Crystal  Space group  System  Method  Remark  Highest phonon wavenumber at q = 0 (without LO–TO splitting) [1/cm]  expt.
nitrogen(IV) oxide (NO2)  P-1, #2  P = 4 GPa  r2SCAN+D3(BJ)  without LO-TO splitting  1776  NO2 (Im-3) at ambient pressure: highest zone-centre phonon 1724 cm⁻¹ (Raman)
KLi2PS4  I-42m, #121  constrained to the KLi2AsS4 lattice  GGA-PBEsol  without LO-TO splitting  525  -
ordered Hg0.25Zn0.75S0.5Se0.5  Pm, #6  uniaxial ε_[100] = +3%, ε⊥ = 0  Stillinger-Weber (force field)  without LO-TO splitting  424  -
TiZr2S2Se4  C2/m  +0.75% biaxial strain in the (010) plane  rVV10  without LO-TO splitting  296  -
ordered In0.625Ga0.375As  R3m, #160  -  r²SCAN  without LO-TO splitting  265  -
MnIr  Cmmm, #65  -  GGA-PBEsol  not the ground state; without LO-TO splitting  339  -
ScGaN2  P2/m  -1.2% biaxial strain in the (100) plane  PET-OMAD-S (machine-learned potential)  without LO-TO splitting  690  -
YGaAl2N4  Pmm2, #25  uniaxial strain ∥ [010]: +3.6%  r²SCAN  without LO-TO splitting  726  -
BaSrCa2P2O  I4mm, #107  -  HSE  without LO-TO splitting  380  -
ordered In0.5Ga0.125Al0.375P  P-4m2, #115  -  r²SCAN  without LO-TO splitting  446  -
Li2ZnSnS3Se  P1, #1  -  PET-MAD-S 1.6 (machine-learned potential)  without LO-TO splitting  373  -
Lu2PtAl3  R-3m  -  GGA-PBEsol  without LO-TO splitting  412  -
ordered In0.2Al0.8As0.8Sb0.2  Imm2, #44  -  r²SCAN  without LO-TO splitting  373  -
γ-TiCu  P4/nmm, #129  +2.4% (100) biaxial strain  PET-OMAD-S (machine-learned potential)  without LO-TO splitting  294  -
BaHfBi2O8  C2/m, #12  -  r²SCAN  without LO-TO splitting  739  -
Al3P2As  P3m1, #156  -  r²SCAN  without LO-TO splitting  444  -
Sr4Cd  Pm-3m  -  PET-OMat-S (machine-learned potential)  without LO-TO splitting  143  -
ordered In0.25Ga0.75P0.75Sb0.25  R3m, #160  -0.5% (0001) biaxial strain  SevenNet-0 (machine-learned potential)  without LO-TO splitting  344  -
CaSnC4N4S4  C2, #5  -  PET-OMAD-S (machine-learned potential)  without LO-TO splitting  2029  -
SnGe8Si3  Pmm2, #25  -  PET-MAD-S 1.6 (machine-learned potential)  without LO-TO splitting  461  -
SrIr2As2  I4/mmm, #139  -  HISS  without LO-TO splitting  281  -
Ag2HgSiSe3Te  Cm, #8  +1.5% equibiaxial strain in (001), other strain components zero  GGA-PBEsol  without LO-TO splitting  376  -
Cu2TiAs2  P-3m1, #164  -  SG4  without LO-TO splitting  241  -
Sn3Se4  C2/m, #12  -  r²SCAN  without LO-TO splitting  188  -
BaAg3Pb  I4mm, #107  -  WC  without LO-TO splitting  165  -
β-beryllium monoxide  -  +1.5% (110) biaxial strain  r²SCAN  without LO-TO splitting  974  unstrained BeO (bromellite, P63mc): highest zone-centre phonon 1097 cm⁻¹ (Raman)
chlorine monofluoride (ClF)  P21/c, #14  -  HSE06+D3  without LO-TO splitting  783  -
barium metaphosphate (BaP2O6)  P-31m, #162  constrained to the RaP2O6 lattice  r²SCAN  without LO-TO splitting  907  -
Ba2Sr3Pd  Immm  -  GGA-PBEsol  without LO-TO splitting  141  -
Rh2PdAl  P4/mmm  on the lattice of Rh2CuAl  MACE-MPA-0 (machine-learned potential)  without LO-TO splitting  313  -
ScPt2Zn  I4/mmm, #139  uniaxial strain ∥ [100]: -1.5%  HSE  without LO-TO splitting  276  -
Au5Pt3  P4/mmm  -  MACE-MPA-0 (machine-learned potential)  without LO-TO splitting  144  -